HgCePd (P-62m): theory against experiment

Lattice constant c. Calculations give 3.84 Å with PBEsol. In the lab it is 3.953 Å.

Lattice constant a. Calculations give 7.656 Å with PBEsol. Measurements give 7.728 Å.